Calculated properties

Q: What does Boltzmann equation in r²SCAN+U give for scheelite-type BaWO4 (space group I4_1/a, tetragonal)?
A: The off-diagonal share of the phonon thermal conductivity at 300 K in an r2SCAN+U BTE calculation is 8.00 %, the r2SCAN+U Boltzmann-transport phonon thermal conductivity anisotropy factor (highest/lowest direction) at T = 300 K is 1.18, the lattice thermal conductivity along the least conductive direction at 300 K (BTE, r2SCAN+U) is 2.26 W/(m·K), the r2SCAN+U BTE mode-averaged phonon linewidth normalized by frequency at 300 K is 2.40 % and the mean phonon thermal conductivity κph at 300 K calculated using r2SCAN with a Hubbard U correction is 2.50 W/(m·K).
In experiments on it, the thermal conductivity is 3 W/(m K) (single crystal, 298 K).

Task: estimate the r2SCAN result for Al2HfO5 (space group Cmcm).
Answer: mass density 5.87 g/cm3, energy relative to competing phases 96 meV atom⁻¹ and E_coh per atom 6.87 eV per atom

Task: estimate the r²SCAN+rVV10 result for LiPd2Ag3 (space group P4/mmm, tetragonal).
Answer: average volume per atom 16 Å^3/atom

Task: estimate the HSE06 result for Ca2SnO4 (space group Pbam, orthorhombic).
Answer: a-axis lattice thermal conductivity at 300 K (BTE, HSE06) 8.00 W/(m·K), bb component of the lattice thermal conductivity tensor at 300 K (BTE with HSE06 force constants) 8.22 W/(m·K), c-axis κl at T = 300 K obtained by solving the BTE at the HSE06 level 15.93 W/(m·K), phonon mean free path at which the normalized cumulative κL reaches 0.5 (BTE with HSE06, T = 300 K) 31.5 nm, HSE06-BTE average κ_lat at 300 K with no isotope scattering 10.87 W/(m·K) and Γ_4ph/Γ_total of heat-carrying modes (300 K, BTE, HSE06) 5.8 %

Task: estimate the r²SCAN+rVV10 result for FeB (space group Cmcm, orthorhombic).
Answer: maximum local magnetic moment 1.98 μ_B, spontaneous magnetization 1.39 T, magnitude of the spin polarization at the Fermi level 47 % and energy change from FM to the most stable non-FM ordering 40 meV per magnetic atom
Experimentally, FeB (FeB type, Pnma) has a saturation moment per atom of 0.56 μB (bulk magnetic measurements). Experimentally, FeB (Pnma) has an ordered moment of 1.1 μB (for Fe, 4 K, magnetisation).

Task: estimate the Boltzmann equation in the hybrid HSE06 result for orthorhombic CaTiO3 (space group Pnma, orthorhombic).
Answer: proportion of lattice thermal conductivity due to interband phonon tunnelling at 300 K (Boltzmann transport, HSE06) 46.73 %, maximum-to-minimum directional phonon thermal conductivity ratio at 300 K from HSE06 1.1, κL along the lowest-κL direction (HSE06, 300 K) 2.91 W/(m·K), average frequency-normalised phonon broadening at 300 K at the HSE06 level 7.4 % and average lattice thermal conductivity at 300 K from the Boltzmann transport equation (HSE06) 3.01 W/(m·K)
Experimentally, it has a thermal conductivity of 4.06 W/(m K) (polycrystal, 95.2% dense, 320 K, less the electrons' part, laser flash).

Task: estimate the time-dependent r²SCAN result for U3Ru4P4 (space group Immm, orthorhombic).
Answer: energy loss at the strongest EEL peak by time-dependent density functional theory 26.4 eV

Q: What does r2SCAN give for the La3MgN (100) surface (space group Pm-3m, cubic)?
A: The specific surface energy is 0.7 J/m².

Q: What does Boltzmann equation in the hybrid HSE06 give for ordered Mg0.5Zn0.5Se0.5S0.5 (space group P3m1, trigonal) (temperature: 300)?
A: The average lattice thermal conductivity at 300 K from the Boltzmann transport equation (HSE06) is 12.41 W/(m·K), the κL along the lowest-κL direction (HSE06, 300 K) is 12.2 W/(m·K), the max/min LTC anisotropy at 300 K (DFT-HSE06 + BTE) is 1.06, the mode-averaged relative phonon linewidth ⟨Γ/ω⟩ (HSE06 + BTE, 300 K) is 1.60 % and the proportion of lattice thermal conductivity due to interband phonon tunnelling at 300 K (Boltzmann transport, HSE06) is 1.00 %.

Q: What does revTPSS give for Ta4CoC2 (space group Cmcm, orthorhombic)?
A: The mass density is 14.73 g/cm3 and the density of states at the Fermi level is 0.61 per eV per atom.

Task: estimate the r²SCAN+U result for the Ca6AlCr3Si6O24 (010) surface (space group C2/c, monoclinic) (remark: may be polar).
Answer: specific surface energy 1.8 J/m²

Q: What does r2SCAN give for the ScCo6Ge6 (11-22) surface (space group P6/mmm, hexagonal)?
A: The work function is 4.4 eV.

Q: What does r2SCAN give for the LiCl (11-20) surface (space group P6_3mc, hexagonal)?
A: The specific surface energy is 0.3 J/m².

Task: estimate the the bands' velocities (r²SCAN, with PBEsol's spin-orbit correction) result for Sc4SbTe3 (space group I4/mmm).
Answer: r²SCAN intraband plasma frequency with spin-orbit coupling correction, if any 4.02 eV

Q: What does r2SCAN give for double perovskite Sr2ErNbO6?
A: The average volume per atom is 14 Å^3/atom.

Q: What does r²SCAN+U give for NiMnO2F2 (space group P2/c, monoclinic)?
A: The B0 is 155 GPa.

Q: What does r2SCAN give for the ZnBeO2 (103) surface (space group I-42d, tetragonal)?
A: The specific surface energy is 1.6 J/m².

Task: estimate the r2SCAN result for the (10-10) surface of La2Al7 (space group P-3m1).
Answer: work function 3.3 eV

Task: estimate the r2SCAN result for Sr3Ga2O6 (space group R-3, rhombohedral).
Answer: shear modulus μ 41 GPa and elastic modulus 108 GPa

Q: What does r²SCAN+rVV10 give for CaMgBi (space group I4/mmm)?
A: The shear modulus μ is 29 GPa and the elastic modulus is 71 GPa.

Q: What does r2SCAN give for Sr6HfSe8 (space group Fm-3m, cubic)?
A: The calculated minimum direct band gap is 2.53 eV.

Task: estimate the HSE06 result for PtGeTe (space group P2_13, cubic).
Answer: calculated minimum direct band gap 0.87 eV

Task: estimate the r2SCAN result for ScAlCO (space group R-3m, rhombohedral) (temperature: 300).
Answer: lattice thermal conductivity along the most conductive direction at 300 K (BTE, r2SCAN) 17.38 W/(m·K), mean κ_lat at 300 K with no phonon–isotope scattering (r2SCAN phonon BTE) 17.29 W/(m·K), Γ_4ph/Γ_total of heat-carrying phonons at 300 K (r2SCAN, BTE) 4.7 %, phonon mean free path at 50% cumulative lattice thermal conductivity at 300 K (BTE, r2SCAN) 65.2 nm, κph,a (300 K, r2SCAN BTE) 17.38 W/(m·K) and lattice thermal cond. κ_latt ∥ b (T = 300 K, r2SCAN, Boltzmann eq.) 17.38 W/(m·K)

Q: What does r2SCAN give for ordered MgSn0.5Ge0.5N2 (space group I-42m, tetragonal)?
A: The mass density is 4.83 g/cm3, the energy relative to competing phases is 54 meV atom⁻¹ and the E_coh per atom is 4.28 eV per atom.

Q: What does r2SCAN give for the Ca2MnO4 (100) surface (space group I4/mmm, tetragonal)?
A: The specific surface energy is 1.2 J/m².

Task: estimate the r²SCAN's bands fitted to HSE06's (with spin-orbit coupling) result for Sr3Ga2P4 (space group C2/c).
Answer: bandgap of the input band structure (HSE06 with SOC) 1.77 eV

Q: What does HSE06 give for ordered ZnGeAs0.5P1.5 (space group C2, monoclinic)?
A: The calculated energy band gap is 1.8 eV.

Q: What does HSE06, on the structure from r²SCAN+rVV10 give for Mg2HgS3 (space group Fdd2, orthorhombic)?
A: The electronic contribution to the relative permittivity at the HSE06 level is 4.68.

Task: estimate the derived from AMSET without the carriers' screening of phonons (r²SCAN's bands fitted to HSE06's, with spin-orbit coupling), and from the phonons' Boltzmann equation (r²SCAN) result for Lu2MoO6 (space group C2/c, monoclinic).
Answer: dimensionless figure of merit at 900 K, optimised over electron concentration, with the phonon thermal conductivity scaled from 300 K 0.0207

Task: estimate the r²SCAN+rVV10 result for K2HgSnTe4 (space group I-42m, tetragonal).
Answer: mass density 5.58 g/cm3, energy relative to competing phases -24 meV atom⁻¹ and E_coh per atom 2.70 eV per atom

Task: estimate the r2SCAN result for LiSrVF6 (space group P-31c, trigonal) (remark: the magnetic order is undecided).
Answer: maximum local magnetic moment 1.53 μ_B, spontaneous magnetization 0.19 T and energy change from FM to the most stable non-FM ordering 0.0 meV per magnetic atom

Q: What does r2SCAN give for B4 MgS?
A: The dh is 1.3 pC/N, the minimum principal piezoelectric strain coefficient for a field along the polar axis is -5.7 pC/N, the largest shear piezoelectric strain constant is 16.2 pC/N, the k²_max (thickness-shear mode) is 9.6 % and the clamped piezoelectric film sensing FoM is 8.8 GV/m.